Task: estimate the SCAN result for AlBNAs in R3m, no. 160 (with the lattice vectors of GaBNAs).
Answer: theoretical electronic band gap 0.68 eV

Q: What does r2SCAN give for Sc3InN4 in C2/m, no. 12 ([001] axis strained uniaxially by -0.75%)?
A: The theoretical electronic band gap is 1.20 eV.

Task: estimate the PBEsol result for InGa2SbAs2 in P3m1.
Answer: theoretical electronic band gap 0.00 eV

Q: What does PBE give for matlockite (PbFCl) in P4/nmm (at 6 GPa)?
A: The theoretical electronic band gap is 3.44 eV.
Experiment gives PbFCl (P4/nmm) at ambient pressure a band gap of 5.2 eV (single crystal, reflection spectroscopy).